{"formula": "Mg3Zn2In", "case": "(110) film, about 9 Å thick (on the ordered crystal's own axes), with Ag for the outermost Mg", "xc": "r2SCAN meta-GGA", "work function Φ [eV]": 4.05}
{"formula": "Ba3MgGe2", "sg": "Ibam", "case": "(010) surface, 23.0 Å film", "xc": "DFT (PBEsol)", "calculated bandgap [eV]": 0.00}
{"formula": "CsScCdBr6", "sg": "P312, trigonal", "xc": "vdW-DF2", "calculated maximum gap around the Fermi energy [eV]": 2.772, "calculated gap between the highest occupied and lowest unoccupied levels [eV]": 2.772}
{"formula": "Ta3Nb3Co4Cu2", "sg": "I4/mmm, tetragonal", "xc": "MACE-MPA-0 (machine-learned potential)", "average volume per atom [A^3/atom]": 14.5}
{"formula": "CaCoGa4", "sg": "P21/m", "case": "Ir substituting for Co, 1 in 4", "xc": "DFT (PBEsol)", "mean density of states in a window of roughly ±0.4 eV centred on E_F [states/eV per atom]": 0.490}
{"formula": "LaNi2O4", "sg": "C2/c, monoclinic", "case": "substitutional Ba on the La site, 1 in 4", "xc": "DFT (PBEsol)", "remark": "doubtful: the cell isn't fully relaxed", "ΔE_sub [eV]": 2.90}
{"formula": "TiNb", "sg": "I4/mmm, tetragonal", "case": "neutral Nb antisite on the Ti site (next to 6 Nb and 8 Ti), 32-atom cell", "xc": "DFT (PBEsol)", "mean density of states in a window of roughly ±0.4 eV centred on E_F [states/eV per atom]": 1.617}
{"formula": "Sc2CuGa2", "sg": "C2/m, monoclinic", "xc": "DFT (PBEsol)", "K_0 [GPa]": 96}
{"formula": "CoNi4", "sg": "R-3m, rhombohedral", "case": "neutral Co vacancy defect, 35-atom cell", "xc": "PBEsol+DMFT", "largest long-lived d-shell local moment in the paramagnetic state [μ_B]": 1.130, "largest instantaneous d-shell magnetic moment [μ_B]": 1.718}
{"formula": "Ti3PtC2", "sg": "P63/mmc, hexagonal", "case": "neutral Pt vacancy defect, 48-atom cell, from the pure elements", "xc": "rev-vdW-DF2", "remark": "doubtful: it includes the strain energy of another functional's geometry", "formation energy [eV]": 2.41}
{"formula": "CaRuB", "sg": "P4/nmm, tetragonal", "xc": "r2SCAN meta-GGA", "a-axis lattice constant [Å]": 3.988, "unit cell dimension c [Å]": 8.058}
{"formula": "(001)-oriented GeSi5 surface", "sg": "P2/c, monoclinic", "case": "12.3 Å film, hydrogen-capped", "xc": "mTASK", "remark": "doubtful: the cells may differ in a second way, such as a distortion that only some of them made, so their differences needn't come from the stated change", "E_vac − E_CBM [eV]": 3.25}
{"formula": "(110)-oriented LiTaRuSi surface", "sg": "F-43m, cubic", "case": "14.8 Å film", "xc": "r²SCAN+SOC", "work function Φ [eV]": 3.60}
{"formula": "wurtzite AlAs", "xc": "r2SCAN meta-GGA", "average volume per atom [A^3/atom]": 22.9, "experiment": "AlAs (F-43m): volume = 22.67 Å³/atom (diffraction)"}
{"formula": "LaFe3B4O12", "sg": "R32", "xc": "r2SCAN meta-GGA", "remark": "not the ground state", "calculated maximum gap around the Fermi energy [eV]": 1.610, "calculated gap between the highest occupied and lowest unoccupied levels [eV]": 1.610}
{"formula": "V3B2", "sg": "P4/mbm, tetragonal", "xc": "r2SCAN meta-GGA", "a-axis lattice constant [Å]": 5.701, "unit cell dimension c [Å]": 3.006, "experiment": "a = 5.746, c = 3.032 Å"}
{"formula": "Hg2Mg2BeSe3Te2", "sg": "Cm, monoclinic", "xc": "HSE06 hybrid DFT", "50th-percentile optical transition energy [eV]": 5.378}
{"formula": "(010)-oriented Sc2MnRh3 surface", "sg": "Cmmm, orthorhombic", "case": "13.1 Å film", "xc": "HSEsol", "mean density of states in a window of roughly ±0.2 eV centred on E_F [states/eV per atom]": 0.291, "spin polarization near E_F [%]": 0.50, "max. atomic spin moment m_s [μ_B]": 4.195}
{"formula": "HfMo2O8", "sg": "P-3m1, trigonal", "case": "2D slab, 2 layers", "xc": "rev-vdW-DF2", "cleavage energy E_cl [J m-2]": 0.38}
{"formula": "Ba4CuZn", "sg": "P4/mmm", "xc": "mBEEF", "mean density of states in a window of roughly ±0.2 eV centred on E_F [states/eV per atom]": 1.070}
{"formula": "CdO", "sg": "Fm-3m", "xc": "OFR2", "mean density of states in a window of roughly ±0.4 eV centred on E_F [states/eV per atom]": 0.312}
{"formula": "HfSnS4", "sg": "C2/c, monoclinic", "case": "2D slab, 2 layers", "xc": "r²SCAN+rVV10", "VBM depth below vacuum [eV]": 7.03}
{"formula": "Ba2Au3Zn4Ge", "sg": "P-4m2, tetragonal", "case": "substitutional Ag on the Au site (5-fold site), 6.67% Ag", "xc": "BEEF-vdW", "mean density of states in a window of roughly ±0.4 eV centred on E_F [states/eV per atom]": 0.487}
{"formula": "2H-SnS2", "sg": "P-3m1, trigonal", "xc": "rev-vdW-DF2", "average volume per atom [A^3/atom]": 23.0}
{"formula": "ordered In0.125Ga0.875As", "sg": "Pm, monoclinic", "case": "neutral As vacancy defect (site 8 of 8), 32-atom cell", "xc": "r2SCAN meta-GGA", "average outward relaxation of the first-neighbor shell around the defect [Å]": -0.083, "displacement d_max of the most displaced host atom [Å]": 0.461}
{"formula": "BaIr2B2", "sg": "I4/mmm, tetragonal", "case": "substitutional O on the B site, 1 in 10", "xc": "r2SCAN meta-GGA", "mean density of states in a window of roughly ±0.4 eV centred on E_F [states/eV per atom]": 0.266}
{"formula": "Ba2AlTe4", "sg": "P21/m", "case": "neutral Te vacancy (site 3 of 3), 28-atom cell, from the pure elements", "xc": "DFT-LDA", "remark": "doubtful: it includes the strain energy of another functional's geometry", "formation energy [eV]": 1.17}
{"formula": "(100)-oriented Ti5ZnGa2 surface", "sg": "I4/mmm, tetragonal", "case": "7.9 Å film", "xc": "HISS", "work function Φ [eV]": 4.05}
{"formula": "ZrTa2C", "sg": "Cmmm, orthorhombic", "xc": "SevenNet-l3i5 (machine-learned potential)", "formation enthalpy [eV/atom]": -0.37}
{"formula": "CdHg4SeS3Te", "sg": "C222", "xc": "Stillinger-Weber (force field)", "K_0 [GPa]": 57}
{"formula": "ordered YAs0.5Sb0.5", "sg": "R-3m, rhombohedral", "case": "substitutional Hf on the Y site, 1 in 14", "xc": "r²SCAN+SOC", "remark": "doubtful: it includes the strain energy of another functional's geometry", "ΔE_sub [eV]": 1.65}
{"formula": "Pb2CdSnS4", "sg": "Pmm2, orthorhombic", "case": "neutral Sn antisite on the Cd site, 32-atom cell, from the pure elements", "xc": "PET-OMat-S (machine-learned potential)", "formation energy [eV]": 0.13}